Calculated properties

| Formula | Symmetry | Case | Functional | Remark | Total magnetic moment per atom [μB/atom] | experiment |
|---|---|---|---|---|---|---|
| Mn$_{2}$Al$_{3}$Si$_{2}$ | Cm | - | vdW-DF-cx | - | 0.03 | - |
| IrCoAl2 | P4/mmm | (110) surface, 4.1 Å film | PBEsol | doubtful | 0.19 | - |
| CaIrO3-type NaCoF$_{3}$ | - | - | HSE06 | - | 0.60 | - |
| CrNi$_{5}$ | P$\bar{6}$2m | (10$\bar{1}$0) facet, slab thickness = 11.0 Å | HSE06 | - | 1.26 | - |
| VSiO3 | C2/c | (001) surface, 5.0 Å film | HSE06 | not the ground state | 0.40 | - |
| La2Fe3 | P-3m1 | (10-10) surface, 7.0 Å film | HISS | - | 1.23 | - |
| K2TlFeO4 | No. 82 | - | PBEsol+U | not the ground state | 0.62 | - |
| PdNi$_{5}$ | P$\bar{6}$m2 | (11$\bar{2}$0) facet, slab thickness = 3.8 Å | HISS | - | 0.82 | - |
| PdNi | - | thin (001)-oriented layer, ~9 Å thick ({311} of the parent cubic lattice), outermost Pd replaced by Co | PBEsol | - | 0.88 | - |
| UCoSn | P-62m | - | r²SCAN | doubtful | 0.70 | saturation moment per atom 0.4033 μB |
| RuFeIr$_{3}$ | C2/m | - | PBEsol | - | 0.41 | - |
| NdCo2B2 | I4/mmm | - | rMS-RPBEl | - | 0.64 | saturation moment per atom 0.252 μB |
| KFeCl$_{4}$ | P2$_{1}$/c | (001) facet, slab thickness = 4.9 Å | HSEsol | - | 0.83 | - |
| L10 FeNi | P4/mmm | - | PBEsol | - | 1.60 | Fe0.5Ni0.5 (alloy, Fm-3m): saturation moment per atom 1.56 μB (single crystal, 300 K, disordered, volume magnetization) |
| FePt$_{3}$ | P6$_{3}$/mmc | - | PBEsol | - | 1.08 | FePt3 (disordered fcc, Fm-3m): saturation moment per atom 1 μB (disordered by cold working, low temperature) |
| CrTi2NbN4 | P2/m | - | PBEsol | - | 0.18 | - |